{"formula": "C49 TiSi2", "xc": "AM05", "electronic density of states near the Fermi level (within about 0.2 eV) [states/eV per atom]": 0.258}
{"formula": "rhombohedral Pd2CuSn4", "sg": "R-3m", "xc": "hybrid DFT (HSE06)", "mean atomic volume [Å3/atom]": 20.8}
{"formula": "trigonal RbHgBiF6", "sg": "P312", "xc": "DFT (PBEsol)", "mean atomic volume [Å3/atom]": 21.2}
{"formula": "rhombohedral ScInN", "sg": "R-3m", "xc": "hybrid DFT (HSE06)", "heat of formation [eV/atom]": -0.98}
{"formula": "CoPdNi4", "sg": "Cmmm", "case": "+2.25% biaxial strain in the (001) plane", "xc": "hybrid DFT (HSE06)", "remark": "doubtful: it relaxed to a cell whose proportions differ from the given one's by over 8%", "mean atomic volume [Å3/atom]": 12.5}
{"formula": "tetragonal In6PAs3Sb2", "sg": "P-4m2", "xc": "PET-OMat-S (machine-learned potential)", "heat of formation [eV/atom]": -0.17}
{"formula": "orthorhombic CaCdO2", "sg": "Pnma", "xc": "r²SCAN+D4", "directionally averaged hole effective mass (harmonic mean) [m_0]": 1.458}
{"formula": "tetragonal Mg4CuTl", "sg": "I422", "xc": "DFT (LDA)", "electronic density of states near the Fermi level (within about 0.2 eV) [states/eV per atom]": 0.378}
{"formula": "tetragonal HfPt2B2", "sg": "I4/mmm", "xc": "RPA@r²SCAN", "heat of formation [eV/atom]": -0.55}
{"formula": "hexagonal AgF", "sg": "P6_3/mmc", "xc": "DFT (r2SCAN)", "mean atomic volume [Å3/atom]": 14.2, "observed": "AgF (Fm-3m): volume = 14.89 Å³/atom (diffraction)"}
{"formula": "hexagonal RhAl3", "sg": "P6_3/mmc", "xc": "MS-B86bl", "calculated bandgap [eV]": 0.00}
{"formula": "cubic NbOsSb", "sg": "F-43m", "xc": "DFT (r2SCAN)", "remark": "without LO-TO splitting", "highest phonon wavenumber at q = 0 (without LO–TO splitting) [cm-1]": 198}